According to PET-OMat-S (machine-learned potential), BaCa4Te3Se2 in Cm (+1.2% biaxial strain in the (010) plane) has an average volume per atom of 32.9 Å^3/atom. According to DFT (PBEsol), the palladium boride Pd2B in Pnnm (4 GPa) has an average volume per atom of 12.2 Å^3/atom. In the lab, Pd2B (Pnnm) at ambient pressure shows a volume of 12.47 Å³/atom (diffraction). At the MEAM (force field) level, the Mn-Fe compound MnFe3 in P63/mmc shows an average volume per atom of 11.9 Å^3/atom. According to DFT (PBEsol), the indium gallium tin oxide In2Ga2SnO8 in C2/m has an average volume per atom of 12.2 Å^3/atom. According to DFT-LDA, the sodium lithium zirconium fluoride NaLiZrF6 in P312 has an average volume per atom of 11.6 Å^3/atom. At the WC level, AgInTe2 in P3m1 shows an average volume per atom of 33.0 Å^3/atom. In the lab, AgInTe2 (I-42d) shows a volume of 33.02 Å³/atom (diffraction). According to GAM, Ir5Pt in P4/mmm has an average volume per atom of 14.6 Å^3/atom. According to r2SCAN meta-GGA, Al1 As3 Ga3 N1 in R3m has an average volume per atom of 19.9 Å^3/atom. At the r2SCAN meta-GGA level, ordered Zn0.25Cd0.75S in Pm shows an average volume per atom of 23.9 Å^3/atom. At the PET-OMat-S (machine-learned potential) level, the Sc-Hf-Cu compound Sc5HfCu4 in P4/mmm shows an average volume per atom of 18.4 Å^3/atom. At the rVV10+U level, the nickel molybdenum oxide NiMoO4 in Cmcm (ferromagnetic alignment) shows an average volume per atom of 12.9 Å^3/atom. According to SevenNet-l3i5 (machine-learned potential), the Zr-Fe-Zn compound Zr5FeZn4 in P4/mmm (remark: doubtful: it relaxed to a cell whose proportions differ from the given one's by over 8%) has an average volume per atom of 18.2 Å^3/atom. According to SevenNet-0 (machine-learned potential), the lithium actinium iron hydride LiAcFeH6 in P3m1 (-1% strain applied along the [0001] axis) has an average volume per atom of 10.1 Å^3/atom. At the SevenNet-l3i5+D3(BJ) (machine-learned potential) level, Na3SbTe4 in I-43m shows an average volume per atom of 29.4 Å^3/atom. According to rev-vdW-DF2, F2 O6 P2 Si1 in P-3 (biaxial ε∥ = -1.5%, (0001) plane) has an average volume per atom of 11.4 Å^3/atom. According to r2SCAN meta-GGA, the hafnium zirconium gallium antimonide HfZr5GaSb2 in Amm2 (biaxial ε∥ = -2%, (001) plane) has an average volume per atom of 21.3 Å^3/atom. At the PET-OMat-S (machine-learned potential) level, the scandium rhodium platinum boride ScRh2PtB in P4/mmm shows an average volume per atom of 14.3 Å^3/atom. According to r2SCAN meta-GGA, Hf1 In2 O7 Si1 in Cm (+0.8% strain applied along the [001] axis) has an average volume per atom of 13.6 Å^3/atom. According to HSE12+SOC, LaPdSi2 in Cmcm has an average volume per atom of 19.4 Å^3/atom. At the MS-B86bl level, SiC in P-4m2 shows an average volume per atom of 10.6 Å^3/atom. Experiment gives SiC (R3m) a volume of 10.33 Å³/atom (diffraction). According to mBEEF, tetragonal SrCuO2 has an average volume per atom of 13.5 Å^3/atom. According to HSE06 hybrid DFT, Ga2PtNiN in P4/mmm (at 10 GPa) has an average volume per atom of 11.9 Å^3/atom. At the DFT (PBEsol) level, the cobalt nickel vanadium selenide CoNiV4Se8 in P-1 (15 GPa) shows an average volume per atom of 14.6 Å^3/atom. According to PET-OMat-S (machine-learned potential), the cadmium magnesium telluride Cd5Mg2Te7 in R3m (-1.6% strain applied along the [0001] axis) has an average volume per atom of 35.6 Å^3/atom. According to HSE06 hybrid DFT, the Ni-Pd-Sn compound Ni2PdSn in Ama2 (4 GPa) has an average volume per atom of 13.5 Å^3/atom. At the HSE12s level, the V-Pd-Au compound VPd6Au2 in C2/m (remark: doubtful) shows an average volume per atom of 15.7 Å^3/atom. According to HSE06 hybrid DFT, the Au-Ag-Li compound Au4Ag2Li3 in C2/m has an average volume per atom of 16.5 Å^3/atom. According to r2SCAN meta-GGA, the calcium cobalt nickel germanide CaCoNiGe2 in P42/mmc has an average volume per atom of 16.3 Å^3/atom. According to r2SCAN meta-GGA, InGa3BAs5 in R3m has an average volume per atom of 22.1 Å^3/atom. At the DFT (PBEsol) level, the nickel indium gallium telluride NiInGaTe4 in I-4 shows an average volume per atom of 28.8 Å^3/atom. According to DFT (PBEsol), As1 La1 Pd1 Rh1 Sb1 in P4/nmm (biaxial ε∥ = -1.5%, (001) plane) has an average volume per atom of 19.9 Å^3/atom. At the PET-OMat-S (machine-learned potential) level, the Fe-Ir compound Fe7Ir in P4/mmm shows an average volume per atom of 12.2 Å^3/atom.